First-principles data

| Compound | Symmetry | System | Theory | Remark | Result | measured |
|---|---|---|---|---|---|---|
| HgN2 | C2/m | - | r²SCAN | - | lowest optical phonon at the zone centre (negative if imaginary) -56.08 cm⁻¹ | - |
| Ba₄B₂N₄O | Cmce | - | HSE | - | theoretical widest gap near the Fermi level 4.009 eV; theoretical gap between filled and empty levels 4.009 eV | - |
| vanadium tin selenide V₃SnSe₈ | P3̄m1 | - | r2SCAN+D3(BJ) | - | density of states within about 0.4 eV of the Fermi level 0.548 states/eV per atom; spin polarisation near the Fermi level 72.49 %; largest spin moment on one atom 1.440 μB | - |
| zirconium titanium tin sulfide ZrTi₂SnS₈ | P2/m | neutral tin antisite on the titanium site (Sn_Ti) (site 2 of 2), 24-atom supercell, referenced to the pure elements | MACE-MPA-0+D3(BJ) (machine-learned potential) | - | formation energy 2.59 eV | - |
| NpSbSe | P4/nmm | - | GGA-PBEsol | - | lattice constant a 4.105 Å; lattice constant c 8.439 Å | - |
| sodium silver iodide Na₄AgI₅ | R3̄m | - | HSE12 | - | theoretical smallest direct gap 4.058 eV; hole mass (harmonic mean over directions) 1.095 m_e | - |
| Sr₂NaO₆I | Fm3̄m | - | DFT-LDA | - | theoretical band gap 2.77 eV | - |
| Zn₂SiO₄ (zinc orthosilicate) | P3̄m1 | - | MACE-MPA-0 (machine-learned potential) | - | formation energy -2.05 eV/atom | Zn2SiO4 (R-3): formation enthalpy = -1636.7 kJ/mol (298 K) |
| cesium tin mercury bromide Cs₂SnHgBr₆ | R3̄ | (101̄0)-oriented surface, film 9.2 angstroms in thickness | DFT-LDA | doubtful: the cells may differ in a second way, such as a distortion that only some of them made, so their differences needn't come from the stated change | electron affinity 4.04 eV | - |
| ScV4Al8 | I4/mmm | neutral Al vacancy (12-fold site), 26-atom cell, from the pure elements | PET-OMat-S (machine-learned potential) | - | formation energy 2.68 eV | - |
| Fe11Co | P-6m2 | - | DFT-LDA | - | density of states within about 0.4 eV of the Fermi level 1.293 states/eV per atom | - |
| LuH₂O₂Cl | Pnma | bromine replacing chlorine (Br_Cl), 1 out of 8 | HSE | - | lattice constant a 12.91 Å; lattice constant b 3.523 Å; lattice constant c 6.250 Å; mean distance from the doped site to its 3 nearest neighbours 2.552 Å; change in volume per atom 1.281 % | - |
| wolframite-type ScNbO4 | P2/c | Se substituting for O (next to 1 Nb and 2 Sc), 1 in 16 | HSE | - | substitution energy 5.39 eV | - |
| BiSeBr (bismuth selenide bromide) | - | freestanding sheet | DFT-LDA | doubtful | ionization energy 6.29 eV | - |
| Y4Ir4Ga | C2/m | neutral Ir interstitial, 27-atom cell | r²SCAN | - | density of states within about 0.4 eV of the Fermi level 0.525 states/eV per atom | - |
| ZnSrC₂O₆ | R3̄ | - | GGA-PBEsol | - | bulk modulus 93 GPa | - |
| yttrium scandium nitride YScN₂ | P2/m | carbon replacing nitrogen (C_N) (site 2 of 4), 1 out of 12 | r²SCAN | - | lattice constant a 5.787 Å; lattice constant b 3.336 Å; lattice constant c 8.188 Å; mean distance from the doped site to its 6 nearest neighbours 2.377 Å; change in volume per atom 0.938 % | - |
| magnesium palladium silicide Mg₂Pd₃Si | R3̄m | bismuth replacing silicon (Bi_Si), 1 out of 4 | GGA-PBEsol | - | density of states within about 0.4 eV of the Fermi level 0.288 states/eV per atom | - |
| CaSnO3 | R-3 | (10-11) surface, 4.5 Å film | r2SCAN+rVV10+SOC | - | theoretical band gap 3.05 eV | bulk CaSnO3 (R-3): band gap = 4.4 eV (powder, optical absorption) |
| ordered RbSr₀.₅Ca₀.₅As | P4̄m2 | sulfur replacing arsenic (S_As), 1 out of 8 | HSE | doubtful: it includes the strain energy of another functional's geometry | substitution energy -0.48 eV | - |
| Sn₂Si₆C₂Ge₅P | Cm | distant pair | GGA-PBEsol | - | density of states within about 0.4 eV of the Fermi level 0.165 states/eV per atom; interaction energy of the pair (negative for attraction) 0.248 eV | - |
| iron cobalt germanide Fe₂Co₃Ge | P3̄m1 | - | PET-OMat-S (machine-learned potential) | - | formation energy -0.12 eV/atom | - |
| FeCo₃Al₂ intermetallic | P4/mmm | iridium replacing cobalt (Ir_Co) (8-fold site), 1 out of 12 | HSEsol | - | density of states within about 0.4 eV of the Fermi level 0.169 states/eV per atom; spin polarisation near the Fermi level 33.42 %; net spin moment of the cell 22.31 μB; largest spin moment on one atom 3.240 μB | - |
| rutile plumbic oxide | - | - | PBEsol+D3(BJ) | - | theoretical band gap 0.00 eV | optical gap = 1.7 eV (β) |
| lanthanum indium nitride La₆In₂N | Fm3̄m | - | r2SCAN+SOC | - | formation energy -0.69 eV/atom | - |
| Y6Al2C | - | (111) film, about 11 Å thick (on the ordered crystal's own axes), with In for the outermost Al | GGA-PBEsol | - | work function 3.59 eV | - |
| NbLaNaKO₅ (100) surface | P4/nmm | film 5.8 angstroms in thickness | HSE | - | surface energy 0.79 J/m2 | - |
| Ti₂Ni₂Sn intermetallic | P4₂/mnm | (100)-oriented surface, film 10.1 angstroms in thickness | HISS | - | density of states within about 0.2 eV of the Fermi level 0.420 states/eV per atom | - |
| Ga₃B₂As₅ | Imm2 | neutral gallium vacancy defect (Vac_Ga) (site 1 of 2), 70 atoms/cell | r²SCAN | - | mean outward shift of the defect site's first shell of neighbours -0.245 Å; largest shift of a host atom 0.395 Å | - |
| ordered Mg₀.₂₅Zn₀.₇₅La | Pmmm | hafnium replacing lanthanum (Hf_La) (next to 6 La, 2 Mg and 6 Zn), 1 out of 16 | r²SCAN | - | substitution energy 0.95 eV | - |
| strontium ruthenium oxide Sr₂Ru₂O₇ | I4₁/amd | selenium replacing oxygen (Se_O) (next to 4 Sr), 1 out of 28 | r²SCAN | doubtful | density of states within about 0.4 eV of the Fermi level 0.281 states/eV per atom; spin polarisation near the Fermi level -39.87 %; net spin moment of the cell 9.912 μB; largest spin moment on one atom 1.534 μB | - |
| Mg3MoN4 | C2/m | (100) surface, 9.0 Å film | r²SCAN | - | surface energy 0.73 J/m2 | - |